DFT (PBE) predicts that Ti (Fm-3m) has a volume of 17.4 Å³/atom. Experimentally, Ti (P63/mmc) has a volume of 17.66 Å³/atom (diffraction).
DFT (PBEsol) predicts that ZrSiC2 (P3m1) (biaxial ε_∥ = -4.5%, (0001) plane) has a volume of 12.5 Å³/atom.
vdW-DF predicts that dhcp La (P63/mmc) has a volume of 39.1 Å³/atom. In the lab, La (P63/mmc) shows a volume of 37.42 Å³/atom (diffraction).
MEAM (force field) gives AlN (at 2 GPa) a volume of 10.4 Å³/atom. When AlN (P63mc) at ambient pressure is measured, the volume is 10.43 Å³/atom (diffraction).
DFT-LDA predicts that TiInN2 (P4/mmm) has a volume of 10.8 Å³/atom.
DFT (PBEsol) gives TaW2N3 (P-62m) a volume of 10.2 Å³/atom.
PET-OMAD-S (machine-learned potential) gives ZnSe (at 1 GPa) a volume of 22.0 Å³/atom. As measured, ZnSe (F-43m) at ambient pressure has a volume of 22.76 Å³/atom (diffraction).
DFT (PBEsol) gives LiBaF3 (Pm-3m) (at 8 GPa) a volume of 11.4 Å³/atom.
DFT (PBEsol) gives hexagonal K3Sb a volume of 41.9 Å³/atom. In the lab, it shows a volume of 42.02 Å³/atom (diffraction).
DFT (PBEsol) gives NiAs-type PtSn (P63/mmc) (-1.2% biaxial strain in the (0001) plane) a volume of 19.7 Å³/atom. In experiments on unstrained PtSn (P63/mmc), the volume is 19.91 Å³/atom (diffraction).
PET-MAD-S 1.6 (machine-learned potential) gives TiNbN2 (P-3m1) a volume of 10.1 Å³/atom.
DFT (PBEsol) gives Li2CN2 (I4/mmm) (at 9 GPa) a volume of 10.1 Å³/atom. Experimentally, Li2CN2 (I4/mmm) at ambient pressure has a volume of 11.78 Å³/atom (diffraction).
DFT (PBEsol) predicts that BeAl2C2 (P-3m1) has a volume of 9.8 Å³/atom.
DFT-LDA gives scheelite-type SrMoO4 (I41/a) a volume of 13.7 Å³/atom. Experimentally, SrMoO4 (I41/a) has a volume of 14.71 Å³/atom (diffraction).
PET-OMat-S (machine-learned potential) predicts that rhombohedral NaN3 (starting from the R3m structure) has a volume of 15.2 Å³/atom.
DFT (PBEsol) gives cubic K3Bi (Fm-3m) a volume of 39.0 Å³/atom. When K3Bi (P63/mmc) is measured, the volume is 45.17 Å³/atom (diffraction).